Computed values

- WC-type NNb, under biaxial strain of +2.4% in the (10-10) plane: PET-OMat-S (machine-learned potential) atomic volume 11.5 Å³/atom [experiment: unstrained NNb (P-6m2): volume = 10.44 Å³/atom (diffraction)]
- MoO₆W, nanosheet, uniaxially strained by +1.5% along a shortest lattice vector: HSE06 calculated lowest direct bandgap 3.360 eV
- HgLi₄Rh₂Si (R3m, rhombohedral): PBE electronic density of states near the Fermi level (within about 0.2 eV) 0.384 states/eV per atom
- Al₄AsP₃ (Amm2, orthorhombic): PET-OMAD-S (machine-learned potential) atomic volume 21.0 Å³/atom
- ScTaSe2Te2 (P3m1), +2% uniaxial strain along [11-20]: PBE+D3(BJ) mean transverse strain ε_trans -0.695 %
- Si2N2O (Cmc21), at 4 GPa: PET-OMAD-S (machine-learned potential) (remark: without LO-TO splitting) highest optical phonon frequency at Γ 1060 cm-1
- Hf₃N₆TaTi₂ (C2/m, monoclinic): r2SCAN unit cell dimension a 9.872 Å, cell length b 4.423 Å, c-axis lattice parameter 6.245 Å, ρ 11.51 g/cm³, nearest-neighbor distance averaged over all atoms 2.188 Å, interaxial angle β in the conventional cell 108.4 deg
- AlBiO₆ScTi (R3, rhombohedral), under biaxial strain of +0.8% in the (0001) plane: CHGNet 0.3.0 (machine-learned potential) strain energy 0.953 meV/atom, mean in-plane stress σ_∥ (positive = tensile) 1.558 GPa
- AlGa₂Sb₃ (Imm2, orthorhombic), uniaxial strain ε = +2% along [100]: r2SCAN+D3(BJ) calculated band gap 0.46 eV
- NSiTi₂ (R-3m, rhombohedral), under biaxial strain of +2.25% in the (11-20) plane: PBE electronic density of states near the Fermi level (within about 0.2 eV) 0.661 states/eV per atom, Fermi-surface average of v_F 3.913 10⁵ m/s, strain energy 10.95 meV/atom, mean in-plane stress σ_∥ (positive = tensile) 6.276 GPa
- AlGa₃In₂P₆ (Cm, monoclinic): HSE06@PBE calculated band gap 1.78 eV
- TiNiSi (F-43m), -3.6% biaxial strain in the (110) plane: PET-MAD-S 1.6 (machine-learned potential) atomic volume 13.4 Å³/atom [experiment: unstrained TiNiSi (Pnma): volume = 13.19 Å³/atom (diffraction)]